orthorhombic AgAuO2 (space group Pmmm, No. 47) by DFT-LDA -> electronic density of states near the Fermi level (within about 0.2 eV) 0.357 states/eV per atom, average electron speed at the Fermi level 3.135 10⁵ m/s
rhombohedral BaCaAuGa (space group R3m, No. 160) by r2SCAN meta-GGA -> electronic density of states near the Fermi level (within about 0.2 eV) 0.624 states/eV per atom, directionally averaged bare plasma frequency 3.070 eV, in-plane Drude plasma frequency 3.233 eV, c-axis unscreened plasma energy 2.716 eV, ⟨ρλ⟩ (orientational average) 27.04 10⁻¹⁶ Ω m², (ρλ)_ab 24.45 10⁻¹⁶ Ω m²
cubic HfNiCuIn (space group F-43m, No. 216), (001) biaxial strain, ε_∥ = -3%, ε_⊥ = 0 by HISS+SOC -> electronic density of states near the Fermi level (within about 0.2 eV) 0.257 states/eV per atom, average electron speed at the Fermi level 6.152 10⁵ m/s, total energy per atom referenced to zero strain 30.97 meV/atom, ⟨σ_∥⟩ (tension positive) -11.47 GPa
orthorhombic NiZnAl (space group Pmmm, No. 47) by AM05 -> electronic density of states near the Fermi level (within about 0.2 eV) 0.375 states/eV per atom, average electron speed at the Fermi level 7.197 10⁵ m/s
tetragonal Sr2Cu2GeSi (space group P4mm, No. 99) by HSE06 hybrid DFT -> electronic density of states near the Fermi level (within about 0.2 eV) 0.396 states/eV per atom
body-centered cubic Mo, uniaxial [001] strain of +1.5% by DFT (PBEsol) -> electronic density of states near the Fermi level (within about 0.2 eV) 0.631 states/eV per atom, average electron speed at the Fermi level 7.868 10⁵ m/s, directionally averaged bare plasma frequency 8.719 eV, in-plane Drude plasma frequency 8.752 eV, c-axis unscreened plasma energy 8.653 eV, ⟨ρλ⟩ (orientational average) 5.944 10⁻¹⁶ Ω m² [measured: Mo (Im-3m): product of resistivity and mean free path = 6.2 10⁻¹⁶ Ω m² (film, 295 K, by Fuchs' model, Fuchs-Sondheimer fit of resistivity against thickness); unstrained Mo (Im-3m): plasma energy = 7.46 eV (by Drude fit to optical constants), plasma energy = 7.2 eV (295 K, Drude fit), plasma energy = 7.5 eV]
ZrMnAu4 (space group C2/m) by DFT-LDA -> electronic density of states near the Fermi level (within about 0.2 eV) 0.453 states/eV per atom, spin polarization near the Fermi level 24.05 %, highest spin moment of any atom 3.846 Bohr magnetons
tetragonal PbGe7 (space group I-42m, No. 121) by BEEF-vdW -> electronic density of states near the Fermi level (within about 0.2 eV) 0.077 states/eV per atom